DFT results

We ran PBE on ordered ReS₁.₂₅Se₀.₇₅ (Cm) (remark: doubtful: it includes the strain energy of another functional's geometry) and found that its formation energy is -0.36 eV per atom. We ran PET-MAD-S 1.6 (machine-learned potential) on SnSi₅Ge₆ (C2) (+2% biaxial strain in the (010) plane) (remark: without LO-TO splitting) and found that its highest zone-center phonon frequency is 392 cm⁻¹. We ran LDA on LaB₆ (lanthanum hexaboride) (Pm-3m) and found that its density of states within about 0.2 eV of the Fermi level is 0.128 states/eV per atom. When Mg6Cu16Si7-type Hf₆Ni₁₆Ge₇ is calculated with PBE, the largest spin moment on one atom is 0.000 μB. We ran LDA+SOC on Ta₄RuS₈ (P-3m1) (+3% biaxial strain in the (0001) plane) and found that its density of states within about 0.4 eV of the Fermi level is 0.484 states/eV per atom. We ran PBEsol on t-zirconia and found that its density is 6.151 g/cm³, its lattice constant a is 3.585 Å and its lattice constant c is 5.178 Å. Experimentally, it has a density of 6.1 g/cm³ (tetragonal, theoretical density) and a = 5.11 Å (tetragonal, face-centred fluorite-type cell). We ran PBE+U on Na₂FeSnO₄ (Pmn2₁) and found that its net magnetic moment is 0.50 μB per atom. When L10 NiFe (P4/mmm) (+1% biaxial strain in the (001) plane, other dimensions held) is calculated with PBE, the lowest optical phonon at the zone centre (negative if imaginary) is 198.3 cm⁻¹. When B₂NSb (R3m) is calculated with PBE, the density is 5.312 g/cm³, the mean distance to the nearest neighbour is 1.790 Å, the lattice constant a is 3.253 Å, the lattice constant c is 16.11 Å and the mean distance from the Sb site to its 4 nearest neighbours is 2.195 Å. When a sheet of BN is calculated with LAK (remark: without LO-TO splitting), the highest zone-center phonon frequency is 1372 cm⁻¹. When Mn₃P₂O₈ (P2₁/c) is calculated with PBE+U, the largest spin moment on one atom is 4.660 μB. We ran SevenNet-l3i5 (machine-learned potential) on NbMnFe₄ (P-6m2) and found that its formation energy is -0.08 eV per atom. When cubic Laves phase YFe₂ (-4.5% biaxial strain in the (111) plane) is calculated with CHGNet 0.3.0 (machine-learned potential), the energy relative to the unstrained cell is 35.72 meV/atom and the mean in-plane stress, positive in tension is -8.178 GPa. When PdPtNi₂ (Cmmm) (on the lattice of FePtNi2) is calculated with LDA, the net magnetic moment is 0.45 μB per atom. When LiIrIn2 (Fm-3m) is calculated with PET-OMat-S (machine-learned potential), the volume is 17.5 Å³ per atom. Experiment gives LiIrIn2 (Fm-3m) a volume of 16.88 Å³/atom (diffraction). When BiTeCl (bismuth tellurochloride) (P6₃mc) is calculated with PBE+D3(BJ) (remark: without LO-TO splitting), the highest zone-center phonon frequency is 194 cm⁻¹. We ran SevenNet-0 (machine-learned potential) on LiCoSc₂ (Fm-3m) and found that its volume is 16.9 Å³ per atom. When MoReSe4 (P-6m2) is calculated with r2SCAN (remark: doubtful: it includes the strain energy of another functional's geometry), the formation energy is -0.40 eV per atom. When Hf₂ZrC₃ (I4/mmm) is calculated with PBEsol, the volume is 12.4 Å³ per atom. When ordered TiTa₀.₅Nb₀.₅O₄ (Pnc2) is calculated with MACE-MPA-0 (machine-learned potential), the shear modulus (Hill average) is 74.38 GPa, the Young's modulus (Hill average) is 199.2 GPa, the Poisson's ratio (Hill average) is 0.339, the longitudinal speed of sound in a polycrystal is 7.102 km/s, the transverse speed of sound in a polycrystal is 3.501 km/s and the elastic Debye temperature is 520.8 K. We ran PBE+D3(BJ) on ordered W₀.₅Mo₀.₅SeTe (P-6m2) (-2.25% biaxial strain in the (0001) plane, other dimensions held) and found that its lowest optical phonon at the zone centre (negative if imaginary) is 33.78 cm⁻¹. We ran PET-OMat-S (machine-learned potential) on B3 titanium carbide and found that its shear modulus (Hill average) is 50.53 GPa, its Young's modulus (Hill average) is 137.1 GPa, its elastic constant C11 is 204.1 GPa, its elastic constant C12 is 136.6 GPa, its elastic constant C44 is 66.24 GPa and its Poisson's ratio (Hill average) is 0.356. When TiC (Fm-3m) is measured, the shear modulus is 187 GPa (single-crystal shear modulus on the glide plane) and the Poisson's ratio is 0.19. When TiC (NaCl type, Fm-3m) is measured, the Young's modulus is 451 GPa (298 K). We ran PBEsol on a free-standing 2D crystal of VSSe (+1% biaxial strain in its plane) and found that its density of states within about 0.2 eV of the Fermi level is 0.664 states/eV per atom, its spin polarisation near the Fermi level is -6.60 %, its largest spin moment on one atom is 0.334 μB, its energy relative to the unstrained cell is 1.774 meV/atom and its mean in-plane stress, positive in tension is 0.996 N/m. We ran r2SCAN on α-silicon nitride (at 1.5 GPa) and found that its calculated band gap is 5.25 eV. Measurements on Si3N4 (P31c) at ambient pressure find an optical gap of 5.6 eV (powder, diffuse reflectance edge).